DFT results

We ran GLLB-SC on BN [P-6m2, No. 187] and found that its electron effective mass m* is 0.82 m₀.
When MoSSe [C2/m, No. 12] is calculated with rev-vdW-DF2 (remark: doubtful), the electron effective mass m* is 0.55 m₀.
When LuSc3Au4Sn4 [P-43m, No. 215] is calculated with r2SCAN+rVV10 (remark: doubtful: the gap is so narrow that the bands may be inverted), the electron effective mass m* is 0.58 m₀.
When Cs2Pb2IBr5 [I4/mmm, No. 139] is calculated with PBE+D3(BJ), the electron effective mass m* is 0.20 m₀.
We ran PBE+D3(BJ) on Pb2Mg4I11Br [Pm] (remark: doubtful) and found that its electron effective mass m* is 0.70 m₀.
We ran GLLB-SC on a sheet of InGaSeTe [Cm] (2 layers) and found that its electron effective mass m* is 0.20 m₀.
We ran DFT-PBE on HfSnSi2O8 [Imm2, No. 44] and found that its electron effective mass m* is 0.32 m₀.
We ran rSCAN on anti-Ruddlesden–Popper Ca4Bi2O and found that its electron effective mass m* is 0.23 m₀.
We ran DFT (LDA) on In3Ga2P5 [Imm2] and found that its electron effective mass m* is 0.06 m₀.
We ran DFT-PBEsol on YNbO4 [P21, No. 4] and found that its electron effective mass m* is 1.90 m₀.
When Al2PAs [Pmn21, No. 31] is calculated with AM05 (remark: doubtful), the electron effective mass m* is 0.32 m₀.
When Al4Ga2NP2As3 [Cm, No. 8] is calculated with r2SCAN+D3(BJ), the electron effective mass m* is 0.15 m₀.
When a sheet of Ge2SSe [Pmc21] (3 layers) is calculated with rev-vdW-DF2, the electron effective mass m* is 1.74 m₀.
When γ-InSe is calculated with DFT-PBE (remark: doubtful: the gap is so narrow that the bands may be inverted), the electron effective mass m* is 0.06 m₀. Measurements on InSe (R3m) find an electron mass of 0.081 m_e (layered, along c, cyclotron resonance).
When Zn2InAlGa2O8 [Cm, No. 8] is calculated with DFT-PBE, the electron effective mass m* is 0.22 m₀.
When a 2D form of GeO [P4/nmm, No. 129] (1 monolayer) is calculated with rev-vdW-DF2, the electron effective mass m* is 0.41 m₀.
We ran DFT-PBE on In2AlGa3N6 [Cm, No. 8] and found that its electron effective mass m* is 0.12 m₀.
We ran DFT-PBE on Li2TaNbO6 [C2, No. 5] (remark: doubtful) and found that its electron effective mass m* is 4.15 m₀.
We ran DFT-PBEsol on Na4Mg4Sb3P [Cm, No. 8] and found that its electron effective mass m* is 0.10 m₀.
We ran DFT-PBE on Zn5S2Se2Te [I-4m2, No. 119] and found that its electron effective mass m* is 0.11 m₀.
We ran GLLB-SC on CdZn5S3Se3 [Cm, No. 8] and found that its electron effective mass m* is 0.16 m₀.
We ran PBE+D3(BJ) on a 2D form of Sn2S3Se [Cm, No. 8] (1 monolayer) (remark: doubtful) and found that its electron effective mass m* is 0.36 m₀.
When a 2D form of Sb2SeTe2 [R3m, No. 160] (thickness of 2 layers) is calculated with DFT (LDA), the electron effective mass m* is 0.10 m₀.
When WTeMoO9 [P3m1] is calculated with DFT-PBEsol, the electron effective mass m* is 0.58 m₀.